Simulation summary

When Ba3(PO4)2 in R-3m is calculated with DD-r2SCANH with spin-orbit coupling, the calculated bandgap is 8.85 eV.
We ran HSE06 hybrid DFT on La₂SnTe in No. 166 (temperature: 300) (remark: without scattering by electrons; metallic, and in good metals electrons carry most of the heat; the lattice part leaves out scattering by electrons, so may be too high) and found that its κ_ph at 300 K along the most thermally conductive direction, from the BTE at the HSE06 level is 13.55 W m-1 K-1, its Tr(κ_L)/3 of the isotope-pure crystal at 300 K from the phonon Boltzmann equation with HSE06 is 13.90 W m-1 K-1, its phonon thermal conductivity along a at 300 K from the BTE with HSE06 force constants is 13.55 W m-1 K-1, its κ_L along b at 300 K (BTE, HSE06) is 13.55 W m-1 K-1 and its c-axis κ_l at T = 300 K obtained by solving the BTE at the HSE06 level is 12.84 W m-1 K-1.
When Na₄Sn in No. 166 is calculated with r2SCAN meta-GGA, the magnetic moment is 0.00 Bohr magnetons per atom.
We ran r2SCAN meta-GGA on the (111) surface of Sr2Ir in Fm-3m and found that its WF is 2.38 eV.
We ran DFT (PBEsol) on Cu₂SnTe₂S in No. 44 and found that its formation energy from the elements is -0.16 eV per atom.
We ran r2SCAN+rVV10, with independent particles on Y₅Ga₂Sb₂ in No. 64 and found that its imaginary part of the film's refractive index at 365 nm is 1.75 and its index of refraction of the film at 365 nm is 2.63.
When CaMgGeO4 in Pnma is calculated with r2SCAN+rVV10, the shear modulus of elasticity is 55 GPa and the Young's modulus E is 141 GPa.
When KBrF₄ in No. 140 is calculated with HSE06+D3, the formation energy from the elements is -1.68 eV per atom. Experimentally, it has a formation enthalpy of -967.4 kJ/mol (quoted from Shagalov's 2010 dissertation).
We ran perturbation theory (r2SCAN) on Zn₃V₂O₈ in No. 64 and found that its ε_∞ used in AMSET is 4.6.
When Sc4CoPd3 in Im-3m is calculated with Meep, on r2SCAN, the photomask dense-line image contrast is 92.9 % and the mask's best-focus shift between two pitches is 10.3 nm.
When V₂Mn₃Ga in No. 65 is calculated with r2SCAN meta-GGA, the width of the hyperbolic energy window is 0.00 eV, the C* is 1, the CIE L* is 76, the redness (a*) is -1, the colour coordinate b* is -1 and the lowest of the three principal plasma energies is 3.67 eV.
When TbHBr₂ in No. 194 is calculated with full matrix elements in PBEsol, on HSE06's bands, the electron mobility calculated with full electron–phonon matrix elements is 9 cm²/Vs.
We ran mTASK on AgTaWO₆ in No. 146 and found that its calculated E_g^dir − E_g (mTASK) is 0.05 eV.
We ran r2SCAN meta-GGA on AgNpSe₂ in No. 14 and found that its formation energy from the elements is -1.26 eV per atom.
We ran r2SCAN meta-GGA on Na₂Ba₃Pd in No. 65 and found that its magnetic moment is 0.00 Bohr magnetons per atom.
We ran r2SCAN meta-GGA on a (22-1)-oriented surface of MgBe₂Se₃ in No. 9 and found that its surface energy σ is 0.66 J m⁻².
We ran HSE06 hybrid DFT on ordered Mg₀.₅Zn₀.₅O in No. 33 and found that its electronic dielectric constant is 3.17, its frequency of the softest optical mode at the Brillouin-zone center is 113 cm-1 and its highest Γ-point phonon frequency including LO–TO splitting is 677 cm-1.
When a (110)-oriented surface of Tm₂Hg in No. 62 is calculated with r2SCAN+rVV10, the surface energy σ is 1.56 J m⁻².
We ran r2SCAN+U on delafossite CuFeO₂ and found that its formation energy from the elements is -1.27 eV per atom. In experiments on it, the formation enthalpy is -512.9 kJ/mol (298 K).
When Bi₃Sb₂Te₂ in No. 12 is calculated with r2SCAN+rVV10, the a-axis plasma frequency is 3.23 eV, the ħω_p,b is 1.66 eV, the plasma frequency ω_p along c is 3.41 eV and the plasma frequency maximized over polarization directions is 3.55 eV.
When Mg₂Sc₃CrS₈ in No. 166 is calculated with r2SCAN meta-GGA, the V/N is 20.9 Å3/atom.
When MgPd₂ in No. 62 is calculated with r2SCAN with the coupling to phonons, the Sommerfeld constant γ from r2SCAN is 1.55 mJ/(mol K²).
We ran r2SCAN0 on xenotime YPO4 in I41/amd (remark: without LO-TO splitting) and found that its highest-frequency Γ mode without LO–TO splitting is 1099 cm-1. In the lab, it shows a highest zone-centre phonon of 1058 cm⁻¹ (Raman).
We ran r2SCAN meta-GGA on HT-TiPtGe in No. 62 and found that its shear modulus of elasticity is 80 GPa and its Young's modulus E is 210 GPa.
When SbO₂(OH) in No. 14 (temperature: 300) is calculated with Boltzmann equation in the hybrid HSE06, the average κ_L at 300 K (HSE06, BTE) is 11.87 W m-1 K-1, the smallest principal value of the lattice thermal conductivity tensor at 300 K (HSE06) is 10.0 W m-1 K-1, the ratio of largest to smallest principal lattice thermal conductivity at 300 K from the phonon Boltzmann equation at the HSE06 level is 1.30, the mode-averaged relative phonon linewidth ⟨Γ/ω⟩ (HSE06 + BTE, 300 K) is 1.86 % and the ratio of coherences' conductivity κ_C to total lattice thermal conductivity at 300 K (Boltzmann equation, HSE06) is 1.87 %.
When CaRhIn₄ in No. 51 is calculated with r2SCAN meta-GGA, the theoretical density is 7.24 g/cm³, the decomposition energy (negative if stable) is -7 meV atom⁻¹, the energy of cohesion is 3.37 eV per atom and the density of states at the Fermi level is 0.21 per eV per atom.
We ran r2SCAN+U on Mo₂Si₄O₇(PO₄)₄ in No. 2 and found that its V/N is 13.8 Å3/atom. Experiment gives it a volume of 13.73 Å³/atom (diffraction).
When Sb₂TeI in No. 166 is calculated with Meep, on r2SCAN+rVV10 with the gap of HSE06, the wire grid polariser extinction ratio (ER) at 193 nm is 7.0 dB and the transmittance of the wire-grid polarizer at 193 nm is 21 %.
When Sr2H2Te in I4/mmm is calculated with Pollmann-Büttner model on r2SCAN+rVV10, with the ions' screening, the direct-exciton E_B with ionic screening included is 0.0538 eV and the direct exciton radius including ionic screening is 12.7 Å.
When PrRuAl₄ in No. 51 is calculated with r2SCAN meta-GGA, the bulk modulus is 97 GPa.
We ran HSE06 hybrid DFT on CaV₂O₆ in No. 12 and found that its calculated smallest direct band-gap energy E_g,dir is 4.24 eV.
When FePd8 in I4/mmm is calculated with r2SCAN meta-GGA, the formation energy from the elements is -0.10 eV per atom.